DFT results

MoₓNb₁₋ₓSe₂ (x = 0.25) in R3m, #160, substitutionally disordered alloy / r2SCAN+rVV10 / atomic volume: 21.9 Å³/atom
Co₂FeGa₀.₂₅Si₀.₇₅ in Fm-3m, #225, substitutionally disordered alloy / r2SCAN / atomic volume: 11.1 Å³/atom
strontium germanate in P-1, #2 / r2SCAN / atomic volume: 15.1 Å³/atom [experiment: volume 15.06 Å³/atom (diffraction)]
CrTa3(PO4)6 in R3 / r2SCAN+U / atomic volume: 14.0 Å³/atom
CdZnGe₂As₄ in I-4, #82 / r2SCAN / atomic volume: 23.9 Å³/atom
(GdₓY₁₋ₓ)₂Ti₂O₇ (x = 0.75) in Fd-3m, #227, substitutionally disordered alloy / r2SCAN / atomic volume: 11.9 Å³/atom
RhAl₁₋ₓMnₓ (x = 0.75) in Pm-3m, #221, substitutionally disordered alloy / r2SCAN / atomic volume: 13.8 Å³/atom
NiCr₃(SO₄)₆ in R3, #146 / r2SCAN / atomic volume: 12.3 Å³/atom
TiHfCu in I4/mmm, #139, substitutionally disordered alloy / r2SCAN / atomic volume: 16.9 Å³/atom
yttrium chromate(V) in I4₁/amd, #141 / r2SCAN / atomic volume: 13.2 Å³/atom [experiment: volume 13.17 Å³/atom (diffraction)]
GdTaₓNb₁₋ₓO₄ (x = 0.75) in C2/c, #15, substitutionally disordered alloy / r2SCAN / atomic volume: 12.7 Å³/atom
AgInₓAl₁₋ₓO₂ (x = 0.367) in R-3m, #166, substitutionally disordered alloy / r2SCAN / atomic volume: 12.3 Å³/atom